First-principles data

We ran PBEsol on Li5In4 (P-3m1) and found that its average volume per atom is 18.8 A^3/atom.

When LaLu3S4F4 (Imm2) is calculated with r²SCAN-L, the directional harmonic mean hole mass ⟨1/m_h*⟩⁻¹ is 0.584 m₀ and the energy of mixing ΔE_mix (reference states: LaSF and LuSF, both in space group P63/mmc) is 19.72 meV per atom.

When cubic BAs (+0.8% uniaxial strain parallel to [110]) is calculated with LDA, the average volume per atom is 13.4 A^3/atom. When unstrained BAs (F-43m) is measured, the volume is 13.63 Å³/atom (diffraction).

We ran MACE-MPA-0 (machine-learned potential) on LiRuAs (P-62m) and found that its average volume per atom is 14.0 A^3/atom.

We ran rVV10 on Bi3SbSe2Te4 (R3m) (uniaxial strain ∥ [1-100]: +1.5%, transverse dimensions constant) (remark: without LO-TO splitting) and found that its maximum zone-center phonon frequency (no LO-TO splitting) is 156 cm^-1.

When InSbO3 (R3m) is calculated with M06-HF, the calculated energy gap is 11.04 eV.

We ran HSE06 on ordered Cu2HgSi0.5Ge0.5S4 (Pm) (+1% uniaxial strain parallel to [100]) and found that its lattice parameter a is 6.378 Å, its unit-cell edge length b is 7.661 Å, its unit cell dimension c is 6.540 Å, its volumetric mass density is 5.261 g/cm^3, its avg. NN distance r_NN is 2.268 Å and its shortest Hg–neighbor distance in the first coordination shell is 2.547 Å.

When ordered Sn0.25Si0.25Ge0.5 (Pmm2) is calculated with r²SCAN, the average volume per atom is 24.9 A^3/atom.